formula, system, method, least direct gap by G0W0 from r2SCAN [eV], excess of the least direct gap over the band gap by G0W0 from r2SCAN [eV], experimental value
orthorhombic TaBiO4, start: r²SCAN, G0W0 from r²SCAN, 4.81, 0.05, "TaBiO4 (P-1): band gap = 3.06 eV (powder, UV-vis diffuse reflectance)"